formula, space group, case, method, remark, calculated smallest direct gap [eV], observed
Al5 B3 N8, Cm, -, PBE, -, 4.355, -
tetragonal AgGaS2, -, initial space group Cc, HSE06@PBE, -, 2.027, band gap 2.64 eV (optical absorption edge)
Mo1 Se1 Te1, P-6m2, "biaxial ε∥ = -3%, (0001) plane", HSE06@PBE, -, 1.373, -
YAuO2, P63/mmc, +1.5% biaxial strain in the (0001) plane, HSE06@PBE, -, 3.549, -
Ba2TiPbO6, P4/mmm, -, PBEsol, -, 1.291, -
MoTe2 (molybdenum telluride), -, two-dimensional structure, PBE0@PBE, -, 2.314, -
anti-K2NiF4-type Sr4Sb2O, -, -, HSE06@PBE, -, 1.817, -
TiO2, P41212, at 4.5 GPa, PBE0, -, 5.872, "TiO2 (anatase, I41/amd) at ambient pressure: smallest direct gap 3.5 eV"
SrPbZr2O6, I-42m, +3% uniaxial strain along [100], PBE0@PBE, -, 5.846, -
O6 Si2 Ti1, C222, "biaxial ε∥ = -2%, (001) plane", LDA, -, 4.140, -
Li2TaNbO6, R-3, -, GW (G0W0 from PBE), -, 4.302, -
Sr2BiTaO6, R-3, "+3% biaxial strain in the (0001) plane, other dimensions held", HSE06, -, 3.360, -
Ge2 Hf1 N4, Pm, -, HSE06@PBE, -, 2.808, -
ordered Hf0.5Zr0.5O2, P-4m2, -, r2SCAN0, -, 7.138, -
K4CdP2, R-3m, -0.8% uniaxial strain along [11-20], r²SCAN, -, 1.256, -
alpha-BeCl2, -, +3% [001] uniaxial strain, rev-vdW-DF2, -, 6.467, -
Be2 C1 Ca1 S1, P3m1, -, PBE, -, 2.167, -
Pb6SnS7, R-3, "-3% uniaxial strain along [11-20], other dimensions held", PBE, doubtful: the gap is so narrow that the bands may be crossed or inverted, 0.272, -
Ge1 Mg2 O6 Sn1, Cc, "(100) biaxial strain, ε∥ = +1.5%, ε⊥ = 0", AM05, -, 2.249, -
ordered Mg0.4Zn0.6Se, R3m, -, HSE06+D3(BJ)-ATM, -, 2.714, -
YAlO3 (yttrium aluminum oxide), R32, "biaxial ε∥ = +2%, (0001) plane", MS2, -, 4.135, -
NaAg3Cl4 (sodium silver chloride), P-43m, -, r2SCAN+D3(BJ), -, 2.212, -
ordered Sn0.5Ge0.5F4, -, two-dimensional structure, HSEsol, -, 6.233, -
Al2 B1 Ga1 N4, P-6m2, -, vdW-DF2, -, 2.121, -
CuInSn2P4, I-4, "+2.4% uniaxial strain along [001], other dimensions held", PBEsol, doubtful: the gap is so narrow that the bands may be crossed or inverted, 0.031, -
ordered In0.75Ga0.25P, Cm, -, HSE06@PBE, -, 1.312, "In0.75Ga0.25P (P63mc): band gap 1.6 eV (nanostructure, 10 K, photoluminescence assigned to band-to-band emission)"
wurtzite InSb, P63mc, -, r2SCAN+D4, doubtful: the gap is so narrow that the bands may be crossed or inverted, 0.116, "InSb (cubic, F-43m): band gap 0.18 eV (300 K)"
WCr2Si6 (tungsten chromium silicide), C222, "biaxial ε∥ = -1%, (001) plane", PBEsol, -, 0.505, -
ordered Hf0.25Ti0.75Se2, P-43m, -, r²SCAN, -, 0.307, -
Hg3 O14 Pb3 Sb2 W1, P321, -, r²SCAN, -, 2.079, -
C1 Cs1 N1 S1, Pnma, "biaxial ε∥ = +1%, (001) plane", HSE06@PBE, -, 5.389, -
Cd1 Mo1 O6 Se1, -, "two-dimensional structure, in-plane strain: -1.5%, biaxial", WC, -, 3.055, -